Computed values

Cu2GaAlSe4 (space group I-4) (+1.5% uniaxial strain along [100]) was studied in GLLB-SC, where its computed band gap equals 1.64 eV. When unstrained CuAl0.5Ga0.5Se2 (alloy) is measured, the band gap is 2.21 eV (single crystal, 10 K, from A exciton series, wavelength-modulated reflectivity).
ordered Mg0.25Zn0.75O (space group #156) was studied in mBJ, where its computed band gap equals 2.98 eV. Experimentally, Mg0.25Zn0.75O (alloy, P63mc) has a band gap of 3.83 eV (film, optical absorption).
Within LAK, SnGeSSe (space group Pm) is found to have a computed band gap of 1.00 eV.
BN (space group #42) (+2.4% uniaxial strain along [100], other dimensions held) was studied in r2SCAN+rVV10, where its computed band gap equals 3.89 eV. In the lab, unstrained BN (phase not stated) shows a band gap of 5.8 eV (298 K).